At the r2SCAN meta-GGA level, the Ba-Au-In compound BaAuIn3 in I4mm, No. 107 shows a formation energy from the elements of -0.61 eV per atom.
At the r2SCAN+rVV10 level, K2BaAs4S10 in P1, No. 1 shows a formation energy from the elements of -0.63 eV per atom.
According to r2SCAN meta-GGA, Ca2TiGeO6 in P2_1/m, No. 11 has a formation energy from the elements of -2.97 eV per atom.
According to r2SCAN meta-GGA, the Y-Pt compound Y2Pt3 in Immm, No. 71 has a formation energy from the elements of -1.24 eV per atom.
At the r2SCAN meta-GGA level, CaVO3Cl in Pnma, No. 62 shows a formation energy from the elements of -2.79 eV per atom.
At the r2SCAN+rVV10 level, PbCdGeS4 in I-4, No. 82 shows a formation energy from the elements of -0.58 eV per atom.
According to r2SCAN+rVV10, low-temperature triclinic IrTe2 (ISPIN = 1) has a formation energy from the elements of -0.31 eV per atom.
At the r2SCAN+rVV10 level, TlCa2BiTe4 in Pmmm shows a formation energy from the elements of -1.09 eV per atom.
According to r2SCAN meta-GGA, WNiP2 in P63/mmc has a formation energy from the elements of -0.51 eV per atom.
According to r2SCAN meta-GGA, Ba2SrTeO6 in C2/m, No. 12 has a formation energy from the elements of -2.56 eV per atom.
According to r2SCAN meta-GGA, Heusler Ru2MnGa in Fm-3m has a formation energy from the elements of -0.34 eV per atom.
At the r2SCAN meta-GGA level, the potassium nickel sulfide KNi2S3 in Cmcm, No. 63 shows a formation energy from the elements of -0.61 eV per atom.
According to r2SCAN meta-GGA, the calcium rhodium platinum boride CaRh2PtB2 in Cmmm, No. 65 has a formation energy from the elements of -0.66 eV per atom.
At the r2SCAN meta-GGA level, Cu2CdGa2Te5 in C2 shows a formation energy from the elements of -0.37 eV per atom.
At the r2SCAN meta-GGA level, KFeSe2 in C2/m shows a formation energy from the elements of -0.92 eV per atom.
At the r2SCAN+rVV10 level, BaBiPo2Te in P2_1/m, No. 11 (ISPIN = 1) shows a formation energy from the elements of -0.91 eV per atom.
At the r2SCAN meta-GGA level, BaBiBS4 in C2/m, No. 12 shows a formation energy from the elements of -1.11 eV per atom.
In the lab, HfAl (Cmcm) shows a formation enthalpy of -79.79 kJ/mol (direct synthesis calorimetry). According to r2SCAN meta-GGA, CrB-type HfAl in Cmcm has a formation energy from the elements of -0.46 eV per atom.
According to DFT-LDA, TiH3 in Pm-3n has a formation energy from the elements of -0.44 eV per atom.
According to r2SCAN meta-GGA, the yttrium gallium aluminum silicide Y5GaAl2Si7 in P-6m2, No. 187 has a formation energy from the elements of -0.62 eV per atom.
According to r2SCAN meta-GGA, TaSeS in P6_3/mmc, No. 194 has a formation energy from the elements of -1.05 eV per atom.
In the lab, HfSiO4 (hafnon (zircon structure), I41/amd) shows a formation enthalpy of -2050.6 kJ/mol, or -3.5422 eV/atom (298 K, drop solution calorimetry). According to r2SCAN meta-GGA, scheelite-type HfSiO4 in I4_1/a, No. 88 has a formation energy from the elements of -3.38 eV per atom.
At the r2SCAN+rVV10 level, Hf2BBi in P-6m2, No. 187 shows a formation energy from the elements of -0.20 eV per atom.
According to r2SCAN meta-GGA, the K-Au compound K2Au in Cmcm, No. 63 has a formation energy from the elements of -0.16 eV per atom.
According to r2SCAN meta-GGA, Li2Cu3Al in P-62m has a formation energy from the elements of -0.05 eV per atom.
At the r2SCAN+rVV10 level, gamma-Na2BeF4 in Pnma shows a formation energy from the elements of -3.27 eV per atom.
According to r2SCAN meta-GGA, Ni3Si6As2P7 in Imm2, No. 44 has a formation energy from the elements of -0.27 eV per atom.
According to rev-vdW-DF2, ThGeTe4 in Cmc2_1, No. 36 has a formation energy from the elements of -0.64 eV per atom.
At the r2SCAN meta-GGA level, CsCl-type TbZn shows a formation energy from the elements of -0.39 eV per atom.
At the r2SCAN+D4 level, ThZrSb2Te2 in Imm2 shows a formation energy from the elements of -0.98 eV per atom.
At the r2SCAN+rVV10 level, Cs4GeI3Br3 in R3c, No. 161 shows a formation energy from the elements of -1.52 eV per atom.
According to r2SCAN meta-GGA, Na2LiPd3 in R-3m has a formation energy from the elements of -0.25 eV per atom.